Calculated properties

| crystal | symmetry | system | observed | method | remark | result |
|---|---|---|---|---|---|---|
| MnP-type tungsten monophosphide | #62 | shear strain of +5.4% between the [001] and [100] directions | - | DFT-r2SCAN | - | average nearest-neighbor distance ⟨dNN⟩ 2.438 angstrom; shortest W nearest-neighbour distance 2.407 angstrom; longest W bond length in the first coordination shell 2.603 angstrom |
| InB4N2As3 | #160 | - | - | r2SCAN+rVV10 | - | near-Fermi-level density of states (DOS, window half-width ≈ 0.2 eV) 0.123 states/eV per atom |
| SnSc3 | #221 | - | - | MVS | - | theoretical electronic band gap 0.00 eV |
| Sn4SSe2Te | #123 | in the Ge4SSe2Te lattice | - | DFT (LDA) | doubtful | near-Fermi-level density of states (DOS, window half-width ≈ 0.2 eV) 0.089 states/eV per atom |
| Mg2SnS4 | I-42m | +3.6% biaxial strain in the (100) plane | - | DFT-PBEsol | - | E_strain 6.146 meV atom⁻¹; ⟨σ∥⟩ (tension positive) 1.068 GPa |
| RuMoGe | #187 | - | - | r2SCAN+rVV10 | - | near-Fermi-level density of states (DOS, window half-width ≈ 0.2 eV) 0.327 states/eV per atom; ⟨vF⟩ 5.696 10⁵ m/s |
| Ba2CuSi2O7 | P-421m | - | volume 15.19 Å³/atom (diffraction) | SevenNet-l3i5 (machine-learned potential) | - | average volume per atom 15.8 Å3/atom |
| AlAu3Mn2 | #99 | - | - | PET-OMat-S (machine-learned potential) | - | average volume per atom 16.5 Å3/atom |
| KRb3Li4Te4 | I4mm | -1% biaxial strain in the (001) plane | - | DFT-r2SCAN | - | theoretical electronic band gap 2.90 eV |
| HgZn3S4 | R3m | - | - | DD-r2SCANH | - | theoretical electronic band gap 2.16 eV |
| HfZr3O8 | #25 | - | - | DFT-r2SCAN | - | theoretical electronic band gap 4.68 eV |
| CrPd12 | Im-3 | - | - | DFT-r2SCAN | not the ground state | near-Fermi-level density of states (DOS, window half-width ≈ 0.4 eV) 1.363 states/eV per atom; spin polarisation near the Fermi level 35.48 %; largest atomic spin magnetic moment 3.045 Bohr magnetons |
| MgIn2 | I4/mmm | - | - | optB86b-vdW | - | near-Fermi-level density of states (DOS, window half-width ≈ 0.2 eV) 0.431 states/eV per atom; ⟨vF⟩ 11.05 10⁵ m/s |
| Al4ZnAs4S | #160 | - | - | DFT-PBEsol | - | lowest ω_opt(Γ) (< 0 if imaginary) 49.49 1/cm; relative permittivity εr (electronic contribution, averaged over directions) 8.849; polarization-averaged long-wavelength refractive index 2.975 |
| C54 Al2Ru | - | (001) plane strained biaxially by +2%, remaining dimensions unchanged | - | DFT-r2SCAN | - | average nearest-neighbor distance ⟨dNN⟩ 2.581 angstrom; shortest Ru nearest-neighbour distance 2.581 angstrom; longest Ru bond length in the first coordination shell 2.780 angstrom |
| In4Sc5Ge | #123 | under biaxial strain of +1.5% in the (110) plane | - | DFT-PBEsol | - | average volume per atom 21.2 Å3/atom |
| As2SbTe3 | #164 | - | - | DFT-HSE06 | - | theoretical electronic band gap 0.00 eV |
| C6H8N10O10 | #2 | under biaxial strain of -1.6% in the (010) plane | - | HSE06+D3 | - | longest H bond length in the first coordination shell 1.029 angstrom; strain along the (010) plane normal 1.434 % |
| C8H2I4O4 | #12 | at a pressure of 4.5 GPa | - | HSE06+D3 | - | average volume per atom 15.2 Å3/atom |
| Co6CrV | #187 | - | - | PET-OMat-S (machine-learned potential) | - | isotropic shear modulus μ (Hill approximation) 125.5 GPa; E_Hill 307.4 GPa; C11 375.1 GPa; C12 110.8 GPa; C13 77.58 GPa; C33 394.7 GPa |
| PbMgSSe | #187 | (0001) plane strained biaxially by +1.6%, remaining dimensions unchanged | - | HSE06@PBE | - | theoretical minimum direct band gap 1.383 eV |
| AgPtCa4 | #15 | under biaxial strain of +2.4% in the (001) plane | - | DFT-PBEsol | - | near-Fermi-level density of states (DOS, window half-width ≈ 0.4 eV) 0.655 states/eV per atom; E_strain 5.389 meV atom⁻¹; ⟨σ∥⟩ (tension positive) 1.343 GPa |
| GaIn5P6 | #156 | under biaxial strain of -1% in the (0001) plane | - | DFT-r2SCAN | - | strain along the (0001) plane normal 0.521 % |
| In3AlMo2Sc | #8 | - | - | r2SCAN+D3(BJ) | - | near-Fermi-level density of states (DOS, window half-width ≈ 0.4 eV) 0.524 states/eV per atom |